DFT results

We ran MACE-MPA-0+D3(BJ) (machine-learned potential) on AgNO3 in #161 (+1% uniaxial strain along [0001]) (remark: doubtful: it relaxed to a cell whose proportions differ from the given one's by over 8%) and found that its volume is 13.0 Å3/atom. In experiments on unstrained AgNO3 (Pbca), the volume is 12.97 Å³/atom (diffraction). We ran GFN1-xTB (tight binding) on Ga2AlAs3 in Cc and found that its volume is 23.2 Å3/atom. When WSeTe in #186 (-1.5% biaxial strain in the (0001) plane) is calculated with PET-OMat-S+D3(BJ) (machine-learned potential), the volume is 21.6 Å3/atom. When Bi2Te3-type In2Te3 in #166 is calculated with DFT-LDA, the volume is 29.1 Å3/atom. In the lab, In2Te3 (F-43m) shows a volume of 35.18 Å³/atom (diffraction).